{"compound": "TaPtSi", "space_group": "F4̄3m, no. 216", "method": "MACE-MPA-0 (machine-learned potential)", "formation energy per atom [eV/atom]": -0.38}
{"compound": "Rb₄Pd₃Ni₃S₈", "space_group": "C2, no. 5", "system": "(001)-plane biaxial strain: +2%, cell clamped out of plane", "method": "SevenNet-0 (machine-learned potential)", "strain energy [meV per atom]": 2.603, "average in-plane stress (σxx + σyy)/2 (tensile > 0) [GPa]": 0.830}
{"compound": "TiSi2O6", "space_group": "C222", "system": "+1.5% shear strain between [001] and [100]", "method": "HSE06", "calculated minimum direct band gap [eV]": 5.947}
{"compound": "half-Heusler TiCoAs", "method": "PBE", "shear modulus (VRH average) [GPa]": 89.21, "Hill-averaged Young's modulus [GPa]": 228.4, "c11 [GPa]": 284.6, "c12 [GPa]": 117.3, "c44 [GPa]": 93.11}
{"compound": "Mg2ZrTiO6", "space_group": "I4mm", "system": "at 5 GPa", "method": "HSE06", "calculated VBM–CBM gap [eV]": 4.24}
{"compound": "Pb₂ZrSnO₆", "space_group": "Fm3̄m, no. 225", "method": "PBEsol", "me* [m_0]": 0.27}
{"compound": "alpha-gallium(III) arsenate", "system": "(112̄0)-plane biaxial strain: -3%", "method": "PBE", "calculated VBM–CBM gap [eV]": 3.02}
{"compound": "Y₅Ga₂N₇", "space_group": "R3m, no. 160", "system": "in the In₅Ga₂N₇ lattice", "method": "LDA", "me* [m_0]": 0.23}
{"compound": "RuMoN2", "space_group": "P-6m2", "system": "on the lattice of TiMoN2", "method": "PBE+D2", "electronic density of states near the Fermi level (within about 0.2 eV) [states/eV per atom]": 0.810, "average band velocity magnitude at EF [10⁵ m/s]": 3.261}
{"compound": "Ga₃P₂As", "space_group": "Cc, no. 9", "method": "LDA", "calculated minimum direct band gap [eV]": 1.143}
{"compound": "Mn8Fe7Ni", "space_group": "Pm-3m", "method": "PBE", "volume [Å³/atom]": 11.3}
{"compound": "TaN", "space_group": "P63mc", "experimental value": "TaN (P6/mmm): volume = 11.31 Å³/atom (diffraction)", "method": "PBE", "volume [Å³/atom]": 13.2}
{"compound": "Zr₃SiO₈", "space_group": "P4̄3m, no. 215", "system": "uniaxial strain ε = +2.4% along [110]", "method": "PBEsol", "me* [m_0]": 2.60}
{"compound": "CoAl₇", "space_group": "P6̄m2, no. 187", "method": "rSCAN", "electronic density of states near the Fermi level (within about 0.2 eV) [states/eV per atom]": 0.391, "spin polarization ratio near the Fermi energy [%]": -14.22, "largest single-site spin moment (m_max) [μB]": 0.874}
{"compound": "KLaSn₂O₆", "space_group": "P4/mmm, no. 123", "system": "input geometry with Cm symmetry", "method": "PBE0@PBE", "calculated minimum direct band gap [eV]": 4.498}
{"compound": "C15 Ni₂Y", "experimental value": "volume = 15.36 Å³/atom (diffraction)", "method": "r2SCAN", "volume [Å³/atom]": 15.1}
{"compound": "TaWN₂", "space_group": "Pmm2, no. 25", "system": "Pmm2-ordered, unlike-pair fraction 17%", "method": "r2SCAN", "remark": "doubtful: it includes the strain energy of another functional's geometry", "formation energy per atom [eV/atom]": -0.77}
{"compound": "gold (Au)", "system": "pressure: 6 GPa", "experimental value": "Au (Fm-3m) at ambient pressure: band gap = 0 eV (a metal, no gap)", "method": "PW91", "calculated VBM–CBM gap [eV]": 0.00}
{"compound": "CdSiN₂", "space_group": "P6̄m2, no. 187", "system": "in the HgSiN₂ lattice", "method": "PBE+D3(BJ)", "electronic density of states near the Fermi level (within about 0.2 eV) [states/eV per atom]": 0.501, "average band velocity magnitude at EF [10⁵ m/s]": 3.719}
{"compound": "Eu₂Sc₂CAs₂", "space_group": "P6̄m2, no. 187", "method": "SevenNet-l3i5 (machine-learned potential)", "bulk modulus K [GPa]": 66}
{"compound": "TiNbO₄", "space_group": "P4̄m2, no. 115", "system": "pressure: 1.5 GPa", "method": "r2SCAN", "volume [Å³/atom]": 10.2}
{"compound": "TaAsCl", "system": "isolated sheet, uniaxial ε = +0.8% along the shortest lattice translation", "method": "AM05", "remark": "doubtful: the cells may differ in a second way, such as a distortion that only some of them made, so their differences needn't come from the stated change", "work function Φ [eV]": 4.91}
{"compound": "GaAlO₃", "space_group": "R32, no. 155", "system": "(0001)-plane biaxial strain: +2%", "method": "MACE-MPA-0 (machine-learned potential)", "strain energy [meV per atom]": 11.10, "average in-plane stress (σxx + σyy)/2 (tensile > 0) [GPa]": 9.251}
{"compound": "boron nitride (BN)", "system": "isolated sheet, uniaxial ε = -1.2% along the shortest lattice translation", "method": "r2SCAN", "electron affinity χ [eV]": 0.80}